DFT results

Task: estimate the B3LYP result for scandium tantalate (ScTaO4) (Cmmm, #65) (+1% uniaxial strain along [010]).
Answer: calculated lowest direct bandgap 4.138 eV

Q: What does HSE06 give for HgCdMg4S6 (P1, #1)?
A: The calculated lowest direct bandgap is 3.163 eV.

Q: What does r²SCAN+D4 give for CdLi4N2 (C2/m, #12) (-2.4% biaxial strain in the (0001) plane)?
A: The calculated lowest direct bandgap is 1.570 eV.

Q: What does HSE06 give for C24H10F24N10Co2 (P-1, #2)?
A: The calculated lowest direct bandgap is 4.228 eV.

Q: What does MS0 give for TiRaSeO6 (P312, #149) (at 6 GPa)?
A: The calculated lowest direct bandgap is 2.282 eV.

Q: What does GW (G0W0 from PBE) give for boron nitride (BN) (F-43m, #216) (+2% biaxial strain in the (111) plane)?
A: The calculated lowest direct bandgap is 10.58 eV.
When BN (hexagonal (layered), P63/mmc) is measured, the smallest direct gap is 6.42 eV (film, 300 K, photocurrent excitation spectroscopy).

Task: estimate the HSE06 result for CsCl-type BaO (Pm-3m).
Answer: calculated lowest direct bandgap 3.175 eV and directionally averaged hole effective mass (harmonic mean) 0.882 m0
In the lab, BaO (NaCl type, Fm-3m) shows a smallest direct gap of 3.98 eV (single crystal, 2 K, direct gap at X point).

Task: estimate the DD-RSH-CAM result for La2ZnPtO6 (R-3).
Answer: calculated lowest direct bandgap 4.418 eV

Task: estimate the PBEsol+D3(BJ) result for CBrN (P4/nmm, #129).
Answer: calculated lowest direct bandgap 5.167 eV

Q: What does DD-RSH-CAM give for C6Al2Cl10N2S4 (P-1) (at 0.5 GPa)?
A: The calculated lowest direct bandgap is 2.354 eV.

Q: What does r²SCAN give for delafossite CuScO2 (R-3m, #166) (+1.5% biaxial strain in the (0001) plane)?
A: The calculated lowest direct bandgap is 2.531 eV.
In experiments on unstrained CuScO2 (3-layer polytype, R-3m), the optical gap is 3.88 eV (powder, UV-vis absorption spectra).

Q: What does r²SCAN0 give for zinc-blende cadmium sulfide (F-43m, #216)?
A: The calculated lowest direct bandgap is 3.103 eV.
Measurements on it find a band gap of 2.42 eV (sphalerite, 298 K).

Q: What does HSE06+D3 give for RnF3 (P2_1/c, #14) (on the lattice of XeF3)?
A: The calculated lowest direct bandgap is 4.563 eV.

Q: What does HSE06 give for Sc2S3 (Fddd)?
A: The calculated lowest direct bandgap is 2.037 eV and the directionally averaged hole effective mass (harmonic mean) is 0.461 m0.
When Sc2S3 (Fddd) is measured, the band gap is 2.8 eV.

Task: estimate the TASK result for YLiBr4 (P2/m, #10) (-1% uniaxial strain along [010]).
Answer: calculated lowest direct bandgap 4.544 eV

Task: estimate the r²SCANh result for C6H2F4O2 (P21/c) (at 1.5 GPa).
Answer: calculated lowest direct bandgap 4.109 eV